Simulation summary

- LaSb2 (Cmce), +2.4% biaxial strain in the (001) plane, other dimensions held: DFT-PBEsol (remark: doubtful) density of states N(E) averaged over approximately EF ± 0.4 eV 0.436 states/eV per atom, E(ε) − E(0) 15.57 meV atom⁻¹
- antifluorite K2ReBr6, +2.4% biaxial strain parallel to (001), zero out-of-plane strain: DFT-PBEsol (remark: not the ground state) largest single-site spin moment (m_max) 2.315 Bohr magnetons
- InGaSb2 (P3m1), -1.2% uniaxial strain along [11-20]: MACE-MPA-0 (machine-learned potential) atomic volume 33 Å³/atom
- GeSSe (P2/m, monoclinic): PBE+D3(BJ) density 4.869 g/cc, avg. NN distance rNN 2.474 Å, unit-cell parameter a 5.881 Å, b 3.507 Å, c-axis length 6.074 Å, angle between the a and c axes of the conventional cell 90.59 degrees [measured: GeSSe (α): density = 4 g/cm³]
- 3R-InSe: HSE06@PBE calculated band-gap energy 0.8 eV [measured: band gap = 1.25 eV (γ, single crystal, 298 K, PL peak energy, exfoliated multilayer flake about 20 nm thick, photoluminescence)]
- KCrAs (P4/nmm): DFT-PBEsol E_form -0.2 eV atom⁻¹
- TaPt3S6Se2 (P2/m, monoclinic): optB88-vdW (remark: doubtful: it includes the strain energy of another functional's geometry) E_form -0.6 eV atom⁻¹
- HgFeF5 (C2/c, monoclinic): PBE+U atomic volume 16 Å³/atom
- SiC7 (P-43m), +2% biaxial strain in the (001) plane: DFT-PBE (remark: without LO-TO splitting) highest phonon wavenumber at q = 0 (without LO–TO splitting) 1179 cm^-1
- BaSnO3 (P4/mmm), on the lattice of SrSnO3: HSE06@PBE calculated band-gap energy 2.8 eV [measured: unstrained BaSnO3 (cubic perovskite, Pm-3m): band gap = 2.99 eV (single crystal, 300 K, optical absorption)]
- α-Sn (Fd-3m): DFT (LDA) compression modulus 45 GPa [measured: bulk modulus = 42.5 GPa (semiconducting form)]
- Bi2O2Se (I4/mmm, tetragonal): DFT-PBE (remark: doubtful) harmonic mean of the directional hole effective masses 0.478 m_e [measured: hole mass = 2.41 m_e (single crystal, longitudinal, ARPES)]
- GeZr2TiO8 (P-4m2, tetragonal): DFT-PBE electron effective mass 0.40 m_e
- GeSi5 (Imm2, orthorhombic), shear strain of +1.2% between the [100] and [001] directions: GLLB-SC harmonic mean of the directional hole effective masses 0.228 m_e
- ZrGeO4 (I-4m2, tetragonal): DFT-PBE E_form -2.4 eV atom⁻¹
- ZrAgGe (I4/mmm, tetragonal), +0.5% [110] uniaxial strain: DFT-PBEsol average lateral strain -0.088 %
- RuNiSi2 (P4/mmm, tetragonal): DFT-PBE atomic volume 12 Å³/atom
- beta-Si3N4, -1.5% [0001] uniaxial strain: DFT-PBEsol atomic volume 10 Å³/atom [measured: unstrained Si3N4 (P63/m): volume = 10.39 Å³/atom (150 K, diffraction)]
- GeCuPF (P4/mmm, tetragonal): PET-MAD-S 1.6 (machine-learned potential) minimum optical phonon frequency ω_min at the Γ point (imaginary modes negative) -201.9 cm^-1
- TaMoS4 (R3m): optB88-vdW atomic volume 19 Å³/atom
- delafossite AgInO2 (R-3m), -1% biaxial strain in the (0001) plane: DFT-PBEsol strain perpendicular to the (0001) plane 0.583 %
- VCoB2 (I-4m2): SevenNet-l3i5 (machine-learned potential) G_VRH 125.9 GPa, isotropic Young's modulus in the Voigt–Reuss–Hill (VRH) scheme 324.4 GPa, elastic constant C11 399.4 GPa, elastic constant C12 174.9 GPa, elastic constant C13 173.3 GPa, elastic constant C33 457.9 GPa
- TaV2NbSi4 (Pmmm, orthorhombic), at 4 GPa: DFT-PBE density of states N(E) averaged over approximately EF ± 0.2 eV 0.619 states/eV per atom
- Na6MnCl8 (Fm-3m, cubic): PET-OMat-S (machine-learned potential) E_form -1.8 eV atom⁻¹
- cubic K2PtBr6 (Fm-3m), +2.4% shear strain between [110] and [001]: TASK calculated smallest direct gap 1.724 eV
- Hf2ZrSnSe8, nanosheet, ε_biax = -0.5% in plane: DFT-PBEsol workfunction 5.6 eV
- ScBiFe2O6 (R3, rhombohedral), ε_biax = -4.5% in the (0001) plane: MACE-MPA-0 (machine-learned potential) E(ε) − E(0) 42.29 meV atom⁻¹, average in-plane stress (tensile positive) -12.08 GPa
- In2GaAlAs4 (Pmm2, orthorhombic), ε_biax = +2.4% in the (010) plane: CHGNet 0.3.0 (machine-learned potential) E(ε) − E(0) 4.351 meV atom⁻¹, average in-plane stress (tensile positive) 1.087 GPa
- MoSi2-type OsAl2, ε_biax = -0.8% in the (001) plane: GW (G₀W₀@PBE) calculated smallest direct gap 1.822 eV
- tetragonal WSi2 (I4/mmm, tetragonal), ε_biax = -3.6% in the (001) plane: DFT-PBEsol (remark: doubtful: differences from other cells or methods may come from unequal k-meshes, smearings or other settings; without LO-TO splitting) highest phonon wavenumber at q = 0 (without LO–TO splitting) 442 cm^-1 [measured: WSi2 (I4/mmm): highest zone-centre phonon = 450 cm⁻¹ (film, Raman scattering)]
- CsCl-type AlRh: DFT-PBEsol density 8.211 g/cc, avg. NN distance rNN 2.574 Å, unit-cell parameter a 2.973 Å, mean distance d_avg of the 8 nearest atoms from the Al site 2.574 Å [measured: density = 8.1 g/cm³ (X-ray), a = 2.98 Å (CsCl type)]
- HfZr2TiO8 (Cmm2, orthorhombic), ε_biax = +2.4% in the (001) plane: PET-MAD-S 1.6+D3(BJ) (machine-learned potential) E(ε) − E(0) 14.97 meV atom⁻¹, average in-plane stress (tensile positive) 7.989 GPa